Simulation summary

We ran PBEsol on rutile VO2 [P42/mnm] and found that its D(E) averaged from about 0.4 eV below to about 0.4 eV above EF is 0.537 states/eV per atom, its spin polarization ratio near the Fermi energy is 71.58 % and its largest atomic spin magnetic moment is 1.016 Bohr magnetons.
When a gallium-for-silicon substitution (Ga_Si) in zinc-blende Si0.5Ge0.5 [F-43m, No. 216] (doped with 3.7% gallium) is calculated with PBE, the cell parameter a is 5.618 Å, the ⟨dNN⟩ (dopant site, 4-fold coordination) is 2.454 Å and the relative change in volume per atom is 0.290 %.
When monoclinic InGa2AlO6 [Cm, No. 8] is calculated with HSE06@PBE, the theoretical bandgap is 3.98 eV.
We ran LDA on a sheet of WS2 [P63/mmc] (2 layers) and found that its EA is 4.21 eV. When WS2 (R3m) is measured, the electron affinity is 3.62 eV (film, 1 layer, inverse photoemission with UPS).
We ran PBEsol on orthorhombic ScTaGe4 [F222, No. 22] and found that its E_form is -0.44 eV atom⁻¹.
We ran vdW-DF-cx on the (11-20) surface of HfZrN2 [P-6m2] (7.9 Å film) (remark: doubtful: it includes the strain energy of another functional's geometry) and found that its surface energy per unit area is 3.16 J/m2.
When a (110) slab of B2 ScCd [Pm-3m, No. 221] (9.9 Å thick film) is calculated with PET-MAD-S 1.6 (machine-learned potential), the surface energy per unit area is 1.24 J/m2.
We ran LDA on Cu2SO5 [C2/m] (remark: doubtful: it includes the strain energy of another functional's geometry) and found that its E_form is -1.08 eV atom⁻¹. Experimentally, Cu2SO5 (C2/m) has a formation enthalpy of -223.8 kcal/mol, or -1.213 eV/atom (single crystal, 298 K).
When a (100) slab of D022 TiAl3 [I4/mmm, No. 139] (9.5 Å thick film) is calculated with PBE, the E_vac − EF is 4.34 eV.
We ran r²SCAN on a gallium-for-aluminum substitution (Ga_Al) (site 3 of 3) in monoclinic ZrAl3 [C2/m, No. 12] (substitution level 1/24) and found that its D(E) averaged from about 0.4 eV below to about 0.4 eV above EF is 0.240 states/eV per atom.
We ran PBEsol on WC-type NbN and found that its E_form is -1.37 eV atom⁻¹. In the lab, NbN (ε, hexagonal, P63/mmc) shows a formation enthalpy of -236.6 kJ/mol, or -1.226 eV/atom.
When a neutral vacant indium site (Va_In) in trigonal InSb [P3m1, No. 156] (36-site supercell) is calculated with PBE (remark: doubtful: the moment doesn't fit the electron count, so bands are partly filled on this k-mesh), the total spin moment ms of the cell is 0.604 Bohr magnetons and the largest atomic spin magnetic moment is 0.035 Bohr magnetons.
When a (0001) slab of D019 Fe3Ga (6.2 Å thick film) is calculated with PW91, the magnetic moment is 1.79 Bohr magnetons per atom.
When a (001) slab of eta-AuSn4 [Ccce, No. 68] (9.8 Å thick film) is calculated with PBE, the E_vac − EF is 4.38 eV.
We ran PET-OMat-S (machine-learned potential) on a (010) slab of monoclinic ordered Sc0.25Al0.75N [Cm, No. 8] (4.8 Å thick film) and found that its surface energy per unit area is 1.83 J/m2.
We ran PBEsol on a (11-20) slab of rosiaite-type CaSb2O6 (5.3 Å thick film) and found that its nearest-neighbor distance averaged over all atoms is 1.965 Å, its film thickness (nucleus to nucleus) is 4.574 Å and its shortest nearest-neighbor distance is 1.862 Å.